DFT results

With rSCAN, we obtain for PdCo3 (space group R-3m) (-2.25% biaxial strain in the (0001) plane, other dimensions held) an electronic DOS in a window of about ±0.2 eV centered on the Fermi energy of 0.895 states/eV per atom, an average band velocity magnitude at EF of 3.526 10⁵ m/s, a spin polarisation in the vicinity of the Fermi level of -68.32 % and a largest single-site spin moment (m_max) of 1.955 μ_B.
Calculations on orthorhombic Al2B2N3Sb (space group Amm2, orthorhombic) (at 2 GPa) with LDA yield an electronic DOS in a window of about ±0.2 eV centered on the Fermi energy of 0.162 states/eV per atom.
With GGA-PBE, we obtain for wurtzite zinc(II) sulfide (space group P63mc, hexagonal) (+3.6% shear strain between [11-20] and [1-100]) an E_strained − E_unstrained of 2.528 meV/atom and a shear stress of 1.145 GPa.
Calculations on 4H-carborundum with PBEsol+D3(BJ) yield a calculated direct gap Eg,dir of 3.244 eV. Experimentally, SiC (3C, F-43m) has a smallest direct gap of 6.0 eV (298 K).
Calculations on monoclinic TaNbO5 (space group Pm, monoclinic) (+1.5% biaxial strain in the (001) plane) with GGA-PBEsol (remark: doubtful) yield a hole effective mass (harmonic mean over directions) of 2.166 m0.
Calculations on orthorhombic ordered Zr0.25Ti0.75Si0.5Ge0.5 (space group Pmmm, orthorhombic) with GGA-PBEsol yield a calculated energy gap of 0.0 eV.
Calculations on trigonal Cd2ZnS2Se (space group P3m1, trigonal) with PBE+D3(BJ) yield an average volume per atom of 24 Å^3/atom.
Calculations on trigonal Mg4As2O9 (space group P-3c1, trigonal) (-3.6% biaxial strain in the (0001) plane) with HSE06+D3(BJ) (remark: doubtful: it includes the strain energy of another functional's geometry) yield an E_strained − E_unstrained of -7.257 meV/atom.
With GGA-PBE, we obtain for rhombohedral NaRuO2 (space group R-3m, rhombohedral) (-3% uniaxial strain along [0001]) an average transverse strain of 1.068 %.
Calculations on orthorhombic Ti2VCN2 (space group Imm2, orthorhombic) with GGA-PBEsol yield a calculated density of 5.637 g/cm3, an average nearest-neighbor distance of 2.068 angstrom, a lattice parameter along the a axis of 2.955 angstrom, a unit-cell edge length b of 4.187 angstrom, a length of lattice vector c of 8.889 angstrom and an average distance from the V site to its 6 nearest neighbors of 2.087 angstrom.
Calculations on orthorhombic tritantalum pentanitride (Ta3N5) (space group Imm2, orthorhombic) (+1.5% biaxial strain in the (001) plane) with HSE06@PBE yield a calculated energy gap of 2.6 eV.
With rigid-ion Morse (force field), we obtain for ilmenite-type magnesium titanium trioxide (at 10 GPa) (remark: without LO-TO splitting) a maximum zone-center phonon frequency (no LO-TO splitting) of 844 1/cm. As measured, MgTiO3 (R-3) at ambient pressure has a highest zone-centre phonon of 714 cm⁻¹ (powder, 293 K, Raman spectroscopy).
With LDA, we obtain for WMoSi4 (space group Cmmm) a lattice parameter along the a axis of 4.497 angstrom, a unit-cell edge length b of 7.775 angstrom, a length of lattice vector c of 4.497 angstrom, a calculated density of 8.283 g/cm3, an average nearest-neighbor distance of 2.574 angstrom and a shortest W–neighbor distance in the first coordination shell of 2.589 angstrom.
With LAK, we obtain for PbF2 (space group P41212) a hole effective mass (harmonic mean over directions) of 2.623 m0.
With RPBE, we obtain for monoclinic ordered Hf0.25Zr0.25Ti0.5O2 (space group Pm, monoclinic) (remark: doubtful: it includes the strain energy of another functional's geometry) a formation enthalpy of -3.1 eV/atom.
With GGA-PBEsol, we obtain for Heusler Ni2MnSn (space group Fm-3m) a net magnetization of 1.0 μB per atom. When it is measured, the saturation moment per atom is 1.02 μB.
Calculations on orthorhombic Ag5CuGaSn (space group Pmm2, orthorhombic) (-0.75% uniaxial strain along [100]) with revPBE+D3(BJ) yield an average volume per atom of 17 Å^3/atom.
Calculations on orthorhombic ordered Sn0.5Si0.5O2 (space group Cmmm, orthorhombic) with GGA-PBEsol yield a lattice parameter along the a axis of 6.273 angstrom, a unit-cell edge length b of 6.435 angstrom, a length of lattice vector c of 2.954 angstrom, a calculated density of 5.871 g/cm3 and an average nearest-neighbor distance of 1.838 angstrom.
Calculations on L12 Pd3Pt (space group Pm-3m) with revPBE yield an elastic tensor component C44 of 73.91 GPa, a νH of 0.371, a polycrystalline longitudinal sound velocity of 4.224 km/s, a polycrystalline transverse sound velocity of 1.912 km/s and a Debye temperature from elastic wave velocities of 257.4 K.
With GW (G0W0@PBEsol), we obtain for monoclinic ordered W0.5Mo0.5S2 (space group Pm, monoclinic) (+0.75% biaxial strain in the (001) plane) a calculated energy gap of 1.2 eV. As measured, unstrained W0.5Mo0.5S2 (alloy, P63/mmc) has a band gap of 1.4 eV (photoluminescence at ambient conditions).
Calculations on Hf2Mo3N5 (space group R-3m) with MACE-MPA-0 (machine-learned potential) yield a formation enthalpy of -0.9 eV/atom.
With GGA-PBEsol, we obtain for orthorhombic Ba2SrTi3O9 (space group Cmmm, orthorhombic) (at 5 GPa) (remark: doubtful) a hole effective mass (harmonic mean over directions) of 1.110 m0.
With SevenNet-l3i5 (machine-learned potential), we obtain for monoclinic NbSi5C5Sn (space group Pm, monoclinic) a formation enthalpy of 0.1 eV/atom.
Calculations on orthorhombic nickel diphosphide (NiP2) (space group Pnnm, orthorhombic) with GGA-PBE yield a calculated density of 4.791 g/cm3, an average nearest-neighbor distance of 2.219 angstrom, a lattice parameter along the a axis of 4.382 angstrom, a unit-cell edge length b of 5.483 angstrom, a length of lattice vector c of 3.480 angstrom and an average distance from the P site to its 4 nearest neighbors of 2.254 angstrom. Measurements on NiP2 (C2/c) find a density of 4.62 g/cm³.
With PET-MAD-S 1.6 (machine-learned potential), we obtain for orthorhombic MgAgN (space group Pnma, orthorhombic) (+0.8% uniaxial strain along [100]) an average volume per atom of 13 Å^3/atom.
Calculations on zinc-blende gallium monophosphide with GGA-PBE yield a formation enthalpy of -0.4 eV/atom. In the lab, GaP (F-43m) shows a formation enthalpy of -24.9 kcal/mol (sphalerite, 298 K, from cell with black phosphorus, emf).
Calculations on a 2D slab of HfSnSe4 with PW91 yield a WF of 5.8 eV.
With r²SCAN, we obtain for cubic Ti3Zn (space group Pm-3m, cubic) a total DOS at the Fermi energy of 1.069 states/eV per atom, an average band velocity magnitude at EF of 1.956 10⁵ m/s, a Voigt–Reuss–Hill shear modulus of 56.09 GPa, an E_Hill of 144.9 GPa, an elastic tensor component C11 of 179.8 GPa and an elastic tensor component C12 of 84.04 GPa.
Calculations on cubic calcium zirconium trioxide (space group Pm-3m, cubic) (at 3 GPa) with GGA-PBEsol yield an electron effective mass of 0.50 m0.
Calculations on cubic Pd3Fe (space group Pm-3m, cubic) (on the lattice of Ni3Fe) with GGA-PBE yield a net magnetization of 0.9 μB per atom. When unstrained Pd3Fe (Cu3Au type, Pm-3m) is measured, the saturation moment per atom is 1.1 μB (polycrystal, atomically ordered, extrapolated to 0 K, magnetisation).
With LDA, we obtain for trigonal TiPBr (space group P3m1, trigonal) (remark: doubtful) a hole effective mass (harmonic mean over directions) of 1.824 m0.
Calculations on tetragonal ordered FeS0.5Se0.5 (space group P4/nmm, tetragonal) with PW91 (remark: doubtful) yield an electronic DOS in a window of about ±0.2 eV centered on the Fermi energy of 0.641 states/eV per atom.